Calculated properties

* tetragonal perovskite KNbO3, point defect C_O (next to 1 Nb), 1 in 18: PBEsol (remark: doubtful: the cells may differ in a second way, such as a distortion that only some of them made, so their differences needn't come from the stated change) unit cell dimension a 4.031 Å, c-axis length 4.022 Å, avg. dopant–NN distance 2.139 Å, atomic volume change ΔΩ/Ω_0 1.999 %
* Sc2Ge (#129): r2SCAN unit cell dimension a 4.073 Å, c-axis length 7.460 Å, mass density 4.362 g/cc, average nearest-neighbor distance ⟨d_NN⟩ 2.824 Å, shortest interatomic distance d_min 2.796 Å
* CsCl-type RhIn, point defect Ag_In, 1 in 16: r2SCAN unit cell dimension a 3.199 Å, mean distance between the dopant and its 8 nearest neighbours 2.822 Å, atomic volume change ΔΩ/Ω_0 -0.466 %
* HfNb2C3 (P-3m1), Mo substituting for Nb, 1 in 8: r2SCAN unit cell dimension a 3.204 Å, c-axis length 7.803 Å, mean distance between the dopant and its 6 nearest neighbours 2.252 Å, atomic volume change ΔΩ/Ω_0 -0.634 %
* SrAu2In (#166), point defect Sn_In, 1 in 8: r2SCAN unit cell dimension a 4.758 Å, c-axis length 15.53 Å, mean distance between the dopant and its 6 nearest neighbours 2.849 Å, atomic volume change ΔΩ/Ω_0 -0.004 %
* CaAg2SnS4 (#121), point defect P_S, 1 in 16: r2SCAN unit cell dimension a 6.160 Å, c-axis length 10.78 Å, mean distance between the dopant and its 4 nearest neighbours 2.545 Å, atomic volume change ΔΩ/Ω_0 -0.243 %
* Fe2Co3Pd3 (P3m1), Li substituting for Pd (next to 6 Co and 6 Pd), 8.33% Li: PBEsol unit cell dimension a 2.630 Å, c-axis length 16.50 Å, mean distance between the dopant and its 12 nearest neighbours 2.620 Å, atomic volume change ΔΩ/Ω_0 -0.808 %
* Zr2Si (I4/mcm), Ba substituting for Zr, 1 in 16: r2SCAN unit cell dimension a 6.701 Å, c-axis length 5.346 Å, mean distance between the dopant and its 15 nearest neighbours 3.335 Å, atomic volume change ΔΩ/Ω_0 3.126 %
* kesterite Cu2ZnSnSe4 (I-4): r2SCAN unit cell dimension a 5.699 Å, c-axis length 11.38 Å; vs expt.: a = 5.688, c = 11.338 Å (XRD)
* Ta6MoC7 (C2/m): r2SCAN unit cell dimension a 10.45 Å, length of lattice vector b 3.139 Å, c-axis length 9.448 Å
* Sr6Ag6Zn15Ga (#1): r2SCAN unit cell dimension a 8.546 Å, length of lattice vector b 8.576 Å, c-axis length 9.000 Å
* Heusler MgNi2In (#225), point defect Pb_Mg, 1 in 8: r2SCAN unit cell dimension a 6.154 Å, mean distance between the dopant and its 8 nearest neighbours 2.660 Å, atomic volume change ΔΩ/Ω_0 1.774 %
* NiV2Se6 (#12), point defect Hf_V, 1 in 6: r2SCAN+D3(BJ) unit cell dimension a 12.40 Å, length of lattice vector b 3.274 Å, c-axis length 10.15 Å, mean distance between the dopant and its 7 nearest neighbours 2.670 Å, atomic volume change ΔΩ/Ω_0 3.163 %
* scheelite LuVO4, point defect K_Lu, 1 in 8: r2SCAN unit cell dimension a 5.002 Å, c-axis length 11.14 Å, mean distance between the dopant and its 8 nearest neighbours 2.555 Å, atomic volume change ΔΩ/Ω_0 2.720 %
* Sr2AuZn3 (Fmmm), Ga substituting for Zn (site 2 of 2), 1 in 18: r2SCAN unit cell dimension a 8.546 Å, length of lattice vector b 9.023 Å, c-axis length 15.59 Å, mean distance between the dopant and its 3 nearest neighbours 2.563 Å, atomic volume change ΔΩ/Ω_0 -0.030 %
* Sn2Sb2Te5 (#164): r2SCAN+rVV10 unit cell dimension a 4.370 Å, c-axis length 17.69 Å
* GaAl3N2As2 (P1): r2SCAN unit cell dimension a 3.554 Å, length of lattice vector b 6.137 Å, c-axis length 6.712 Å, mass density 4.346 g/cc, average nearest-neighbor distance ⟨d_NN⟩ 2.076 Å, mean nearest-neighbour distance of Ga 1.991 Å
* InSe3 (#1), point defect Bi_Se (site 6 of 6), 8.33% Bi: r2SCAN+D3(BJ) (remark: doubtful: the cells may differ in a second way, such as a distortion that only some of them made, so their differences needn't come from the stated change) unit cell dimension a 4.037 Å, length of lattice vector b 7.159 Å, c-axis length 8.964 Å, mean distance between the dopant and its 2 nearest neighbours 2.713 Å, atomic volume change ΔΩ/Ω_0 1.380 %
* MnAgAl2 (#123): r2SCAN unit cell dimension a 2.826 Å, c-axis length 7.490 Å
* rock-salt LaAs (Fm-3m): r2SCAN unit cell dimension a 6.198 Å, mass density 5.965 g/cc, average nearest-neighbor distance ⟨d_NN⟩ 3.099 Å, mean interatomic distance between arsenic and its 6 nearest neighbouring atoms 3.099 Å; vs expt.: a = 6.13 Å (NaCl type (B1))
* RhNiCuZn (#216), point defect Co_Cu, 1 in 8: r2SCAN unit cell dimension a 5.809 Å, mean distance between the dopant and its 8 nearest neighbours 2.490 Å, atomic volume change ΔΩ/Ω_0 0.278 %
* Mn3N2 (#139), point defect Bi_Mn (5-fold site), 1 in 24: PBEsol unit cell dimension a 2.867 Å, c-axis length 11.68 Å, mean distance between the dopant and its 5 nearest neighbours 2.527 Å, atomic volume change ΔΩ/Ω_0 4.648 %
* Pb5Sn2Se2Te5 (#8), point defect Na_Pb (site 5 of 5), 1 in 15: r2SCAN unit cell dimension a 7.751 Å, length of lattice vector b 4.511 Å, c-axis length 25.97 Å, mean distance between the dopant and its 6 nearest neighbours 3.242 Å, atomic volume change ΔΩ/Ω_0 -0.810 %
* RbCuMnTe2 (#22): HSE06 unit cell dimension a 6.239 Å, length of lattice vector b 6.236 Å, c-axis length 15.45 Å, mass density 5.075 g/cc, average nearest-neighbor distance ⟨d_NN⟩ 2.962 Å, mean interatomic distance between tellurium and its 4 nearest neighbouring atoms 2.744 Å
* NaErCl4 (#13): PBEsol unit cell dimension a 6.295 Å, length of lattice vector b 7.543 Å, c-axis length 6.804 Å, mass density 3.416 g/cc, average nearest-neighbor distance ⟨d_NN⟩ 2.599 Å, cell angle beta (conventional cell) 92.61 °; vs expt.: a = 6.322, b = 7.598, c = 6.742 Å (on the paper's own axes)
* MnFe2Al (#139): PBEsol unit cell dimension a 3.959 Å, c-axis length 5.588 Å
* NiBiF5 (#15): HSE06 (remark: not the ground state) unit cell dimension a 9.170 Å, length of lattice vector b 6.669 Å, c-axis length 7.748 Å
* ZrTi2GeO8 (#35): HSE06 unit cell dimension a 6.467 Å, length of lattice vector b 6.559 Å, c-axis length 6.027 Å, mass density 5.035 g/cc, average nearest-neighbor distance ⟨d_NN⟩ 1.929 Å, shortest interatomic distance d_min 1.902 Å
* ErAuPb (#216): PBEsol unit cell dimension a 6.778 Å; vs expt.: a = 6.694 Å (diffraction)
* NiCuAl4 (#164): r2SCAN unit cell dimension a 2.801 Å, c-axis length 12.23 Å, mass density 4.600 g/cc, average nearest-neighbor distance ⟨d_NN⟩ 2.503 Å, shortest interatomic distance d_min 2.446 Å
* La2Pd3AuAs4 (#21): PBEsol unit cell dimension a 6.295 Å, length of lattice vector b 6.303 Å, c-axis length 9.859 Å
* Cd3Zn3S4Te2 (#156): HSE06 unit cell dimension a 4.173 Å, c-axis length 20.41 Å